r2SCAN meta-GGA run on monoclinic Au3 Mg2 Pd3 (P2_1/m), 2/2 superlattice finished: average volume per atom = 16.3 Å^3/atom
HSE06+D3 run on orthorhombic silicon diselenide (Ibam) finished: lattice parameter a = 5.889 Å, b lattice parameter = 10.44 Å, c-axis lattice parameter = 5.852 Å, ρ = 3.435 g/cc, average distance from each atom to its closest neighbor = 2.275 Å, average nearest-neighbor distance around Se (CN = 2) = 2.275 Å; vs measured: a = 5.76, b = 6.03, c = 9.76 Å (diffraction, on the paper's own axes), density 3.65 g/cm³
DFT (PBEsol) run on cubic Pb1 Ti3 (Pm-3n) finished: ΔE_f = -0.13 eV/atom
optB86b-vdW run on cubic Cr3 Cu1 (Pm-3n) finished: D(E) averaged from about 0.4 eV below to about 0.4 eV above E_F = 1.135 states/eV per atom
DFT (PBEsol) run on monoclinic Bi2 Nb1 O8 Ta1 (P2), 1/1 superlattice finished: average volume per atom = 13.1 Å^3/atom
r2SCAN meta-GGA run on tetragonal Cu6 Li1 Pd1 (P4/nmm), 2/2 superlattice finished: ΔE_f = -0.05 eV/atom
DFT-LDA run on orthorhombic Ag1 Cs1 F5 K1 (Pmmm), 1/1 superlattice finished: D(E) averaged from about 0.4 eV below to about 0.4 eV above E_F = 0.433 states/eV per atom
PBE0@PBE run on monoclinic Cd3 Se2 Te4 Zn3 (Pm) finished: calculated electronic band gap = 1.86 eV